* Ni2Ge (P63/mmc): HSE (remark: doubtful: the cells may be in different spin or electronic states, so their differences needn't come from the stated change) density of states N(E) averaged over approximately E_F ± 0.4 eV 0.386 states/eV per atom
* Ba4SrCaO6 (C2/m): rigid-ion Morse (force field) B_0 65 GPa
* monoclinic Tl₂LaP₂S₇ (C2/m, no. 12): HSE theoretical largest gap near E_F 3.138 eV, theoretical occupied-unoccupied gap 3.138 eV
* orthorhombic Mo₂STe₃ (Pmn2₁, no. 31): evGW0@r²SCAN theoretical min. direct gap 1.228 eV
* TiMo2Al (F-43m), (110) surface, 11.0 Å film: r²SCAN+rVV10 surface energy per unit area 2.48 J/m²
* trigonal AlSiO₃ (P3̄1m, no. 162): PBEsol+D3 m_e* 1.18 m_e
* monoclinic InAg₂Au₆ (C2/m, no. 12), (001)-oriented surface, thickness t = 8.2 Å: r²SCAN (remark: doubtful) vacuum work function 4.98 eV
* orthorhombic CuNaRbAs (Ama2, no. 40): GGA-PBEsol cell volume per atom 26.0 A^3/atom
* tetragonal La₄Mg₅Ca (P4/mmm, no. 123), (101)-oriented surface, thickness t = 15.4 Å: GGA-PBEsol vacuum work function 3.00 eV
* orthorhombic Hg₂SeTe (Pmn2₁, no. 31), (110)-oriented surface, thickness t = 12.0 Å: r²SCAN (remark: doubtful: the cells may differ in a second way, such as a distortion that only some of them made, so their differences needn't come from the stated change) ionization energy 5.59 eV
* rhombohedral Au₆BaGe (R3̄m, no. 166), (112̄0)-oriented surface, thickness t = 10.2 Å: TM vacuum work function 4.49 eV
* tetragonal Zn₄RuHf₅ (P4/mmm, no. 123), titanium-on-hafnium substitution (site 1 of 3), substituted fraction x = 1/20: WC (remark: doubtful: it includes the strain energy of another functional's geometry) substitutional energy 0.04 eV
* orthorhombic Zn₂NiPt₆ (Fmmm, no. 69), (010)-oriented surface, thickness t = 11.2 Å: r²SCAN density of states N(E) averaged over approximately E_F ± 0.2 eV 0.723 states/eV per atom, near-E_F spin polarization -34.32 %, maximum site-projected spin moment 1.104 μ_B
* Heusler MnCo2Si (Fm-3m), In substituting for Co, 6.25% In: r²SCAN density of states N(E) averaged over approximately E_F ± 0.4 eV 0.286 states/eV per atom, near-E_F spin polarization 47.53 %, total spin moment per cell 43.98 μ_B, maximum site-projected spin moment 3.341 μ_B
* Al₂NiSc, (001) film, ~13 Å thick, outermost Al replaced by Zn: GGA-PBEsol vacuum work function 4.19 eV
* LaRhAsO (P4/nmm): r²SCAN density of states N(E) averaged over approximately E_F ± 0.4 eV 0.464 states/eV per atom
* hexagonal MnHf₂O₃ (P6̄2c, no. 190): HSE theoretical band gap E_g 0.00 eV
* tetragonal ZnCuBa₄ (P4/mmm, no. 123): r²SCAN+rVV10+SOC density of states N(E) averaged over approximately E_F ± 0.2 eV 1.067 states/eV per atom
* Ca2MgRuO6 (C2/m): BEEF-vdW density of states N(E) averaged over approximately E_F ± 0.4 eV 0.336 states/eV per atom, near-E_F spin polarization 76.41 %, maximum site-projected spin moment 1.315 μ_B
* KFeF3 (Pm-3m): WC density of states N(E) averaged over approximately E_F ± 0.4 eV 0.658 states/eV per atom, near-E_F spin polarization -100 %, maximum site-projected spin moment 3.639 μ_B [lab value: ordered moment = 4.42 μB (for Fe)]
* hexagonal Co₂Ir (P6̄m2, no. 187): SevenNet-l3i5 (machine-learned potential) (remark: not the ground state; without LO-TO splitting) highest phonon wavenumber at q = 0 (without LO–TO splitting) 312 cm⁻¹
* monoclinic CaGe₂O₅, niobium-on-germanium substitution (6-fold site), substituted fraction x = 1/8: r²SCAN+rVV10 substitutional energy -2.43 eV
* Zr5Fe4Rh (P4/mmm): GGA-PBEsol unit cell dimension a 3.149 Å, lattice constant c 15.85 Å, theoretical density 8.270 g/cm³, avg. NN distance r_NN 2.716 Å, shortest interatomic contact 2.693 Å
* MgSnSi2O6, neutral Mg-on-Si antisite in a sheet, 30-atom cell: HSEsol theoretical largest gap near E_F 3.791 eV, theoretical occupied-unoccupied gap 0.084 eV, total spin moment per cell 2 μ_B, maximum site-projected spin moment 0.218 μ_B
* tetragonal Ni₄AgCa (I4̄m2, no. 119): SevenNet-0 (machine-learned potential) polycrystalline longitudinal sound velocity 4.786 km s⁻¹, transverse sound velocity v_t of the polycrystalline aggregate 2.346 km s⁻¹, Debye temperature (elastic) 323.6 K
* orthorhombic GaPd₂Sr₂ (Immm, no. 71): HSE (remark: doubtful: it includes the strain energy of another functional's geometry) formation energy per atom -0.75 eV atom⁻¹
* tetragonal Al₂Ti (I4₁/amd, no. 141), magnesium-on-titanium substitution, Mg doping level: 5%: GGA-PBEsol density of states N(E) averaged over approximately E_F ± 0.4 eV 0.456 states/eV per atom
* tetragonal CaSr₄Te₅ (I4/mmm, no. 139), (110)-oriented surface, thickness t = 9.8 Å: GGA-PBEsol ionization energy 4.51 eV
* tetragonal Pd₅Zr₃ (P4/mmm, no. 123): HSE theoretical band gap E_g 0.00 eV
* K2Na2ThO4 (C2/m), (001) surface, 14.2 Å film: rMS-RPBEl EA 0.81 eV
* orthorhombic NiPdCo₄ (Amm2, no. 38), (010)-oriented surface, thickness t = 6.4 Å: EAM (force field) surface energy per unit area 2.06 J/m²
* tetragonal NpYSb₂ (P4/mmm, no. 123): r²SCAN formation energy per atom -1.18 eV atom⁻¹